{"formula": "SrBi2O4", "sg": "Pbam", "xc": "r²SCAN+rVV10", "net magnetic moment μ [μB per atom]": 0.0}
{"formula": "Ba23GeSb8(BO3)8", "sg": "P3m1", "xc": "r2SCAN", "density [g/cm^3]": 4.88, "decomposition energy ΔE_d (compound minus competing phases) [meV per atom]": 26, "cohesion energy [eV atom⁻¹]": 5.43}
{"formula": "Ba₂HHfLuO₅", "sg": "Pma2", "xc": "an estimate of Ce³⁺'s light (r²SCAN+U ΔSCF and a learned potential's force constants, scaled to measurement)", "remark": "in a strongly distorted host", "estimated Ce³⁺ 5d→4f emission energy [eV]": 1.57}
{"formula": "ordered InSb₀.₂₅As₀.₇₅", "sg": "P4̄3m", "xc": "r²SCAN+rVV10", "shear modulus G [GPa]": 26, "elastic modulus (E) [GPa]": 68}